Within PBEsol, CdCr<sub>2</sub>O<sub>4</sub> (cadmium chromium oxide) (space group Fd-3m, No. 227) (cell parameters taken from CoCr<sub>2</sub>O<sub>4</sub>) is found to have a net moment of 0.86 μB/atom.
Within PBEsol, La<sub>4</sub>Mn<sub>3</sub>NiSi<sub>4</sub> (lanthanum manganese nickel silicide) (space group Pmm2, No. 25) is found to have a net moment of 0.25 μB/atom.
NdFeNi4 (space group P-6m2) (-2.4% uniaxial strain along [0001]) was studied in PBEsol, where its net moment equals 1.12 μB/atom. In the lab, unstrained NdFeNi4 (alloy, P6/mmm) shows a saturation moment per atom of 1.217 μB (4.2 K, magnetization).
the Mn-Fe-Pd-Ni compound MnFePdNi (space group P4mm, No. 99) was studied in PBEsol, where its net moment equals 1.85 μB/atom.
Sr<sub>3</sub>Mn<sub>2</sub>P<sub>4</sub> (strontium manganese phosphide) (space group C2/c, No. 15) was studied in PBE, where its net moment equals 0.00 μB/atom.
Within PBEsol, the Mn-Sn compound MnSn<sub>2</sub> (space group Fddd, No. 70) (remark: not the ground state) is found to have a net moment of 0.78 μB/atom.
Within r²SCAN, VCo<sub>2</sub>Ge (vanadium cobalt germanide) (space group Fm-3m, No. 225) is found to have a net moment of 0.75 μB/atom.
Within PBE+U, CsMn<sub>2</sub>F<sub>7</sub> (cesium manganese fluoride) (space group Cmmm, No. 65) is found to have a net moment of 0.00 μB/atom.